We ran optB86b-vdW on Sc3SeS2(001) surface [Immm] (22.2-Å-thick slab) and found that its electron work function is 3.27 eV.
We ran RS-DDH on CaHfGeO5 [C2/c] and found that its calculated max. energy gap near E_F is 6.645 eV and its calculated energy separation between the highest filled and lowest empty states is 6.645 eV.
When a neutral O monovacancy (site 2 of 3) in NiTl2PbO6 [C2] (30 atoms per supercell) is calculated with r2SCAN meta-GGA, the maximum host-atom displacement Δr_max is 1.469 angstrom.
We ran HSE06 hybrid DFT on a neutral Y monovacancy (next to 3 S and 3 Se) in Y8CSe3S4 [R-3m] (32 atoms per supercell) and found that its DOS within ~0.4 eV of E_F is 0.292 states/eV per atom.
We ran HSE06 hybrid DFT on α′-Ag3In(111) surface (9.6-Å-thick slab) (remark: doubtful: the k-mesh, or the interpolation on it, may be too coarse) and found that its DOS within ~0.2 eV of E_F is 0.345 states/eV per atom.
When a neutral Ir-on-Y antisite in Y2Ir3Zn [R-3m] (24-atom cell) is calculated with r2SCAN meta-GGA, the DOS within ~0.4 eV of E_F is 0.750 states/eV per atom.
We ran BLYP on a neutral Rh vacancy in Sc3Rh2Ag [P4/mmm] (24-atom cell, from the pure elements) (remark: doubtful: it includes the strain energy of another functional's geometry) and found that its formation energy E_f is 2.20 eV.
When a (100) film of HgZnSe2 (about 11 Å thick ({10-10} on the underlying hexagonal axes)) is calculated with DFT (PBEsol), the EA is 4.63 eV.
When Sr4Zn3SF13 [Pm] (close pair) is calculated with r2SCAN meta-GGA (remark: doubtful: the reference from which the result counts may be unsound), the defect pairing energy (negative when pairing is favourable) is -1.107 eV.
When a neutral In-on-P antisite (site 1 of 3) in In4Al2P3As3 [P3m1] (48-atom cell) is calculated with DFT-LDA, the largest single-site spin moment (m_max) is 0.000 μ_B.
When RbSr2BiO5(100) surface [Immm] (4.2-Å-thick slab) is calculated with DFT (PBEsol), the VBM depth below vacuum is 4.30 eV.
We ran rVV10 on a 2D sheet of HfSnS4 [C2/c] (1-layer slab) and found that its cleaving energy is 0.34 J/m2.
When Au6CuAl2 [Fmmm] is calculated with HSEsol, the calculated bandgap is 0.00 eV.
When Zr3TaSi2(110) surface [Fmm2] (6.8-Å-thick slab) is calculated with HSE06 hybrid DFT, the DOS within ~0.2 eV of E_F is 0.535 states/eV per atom.
When SnNi2Se3(0001) surface [P-3m1] (5.1-Å-thick slab) is calculated with r2SCAN meta-GGA, the DOS within ~0.2 eV of E_F is 0.618 states/eV per atom.
When Mn6Co5Ni(001) surface [Immm] (18.0-Å-thick slab) is calculated with BEEF-vdW, the electron work function is 4.75 eV.
When Rh2Pd3(0001) surface [R-3m] (11.1-Å-thick slab) is calculated with mBEEF, the electron work function is 5.21 eV.
When Ga substituting for Hg (site 1 of 2) in MgHg3Se4 [I-42m] (1 in 12) is calculated with vdW-DF3-opt1, the energy of substitution is -0.47 eV.
When a neutral Ga vacancy (site 1 of 6) in InGa3N4 [P3m1] (48-atom cell) is calculated with DD-RSH-CAM (remark: doubtful), the calculated max. energy gap near E_F is 0.674 eV. As measured, In0.25Ga0.75N (alloy, wurtzite, P63mc) has a band gap of 2.71 eV (film, spectroscopic ellipsometry).
When the (001) surface of Ta2Mn [I4/mmm] (19.3 Å film) is calculated with HSE03, the electron work function is 4.37 eV.
We ran r2SCAN meta-GGA on a (111) film of K2TcCl6 (about 11 Å thick, with Ag for the outermost K) and found that its DOS within ~0.2 eV of E_F is 1.257 states/eV per atom.
We ran HSE06 hybrid DFT on a neutral Zr monovacancy (site 4 of 4) in Hf2Zr4TiN7 [Cm] (42 atoms per supercell) and found that its DOS within ~0.4 eV of E_F is 0.266 states/eV per atom.
We ran DFT (PBEsol) on Ni5Al [P-62m] and found that its isotropic aggregate V_S is 3.167 km/s and its θ_D from elastic constants is 479.3 K.
When a neutral Ta monovacancy in ordered Ta0.5Nb0.5W2Mo [P-4m2] (32 atoms per supercell) is calculated with r2SCAN meta-GGA, the average outward movement of the atoms coordinating the defect site is -0.053 angstrom and the maximum host-atom displacement Δr_max is 0.055 angstrom.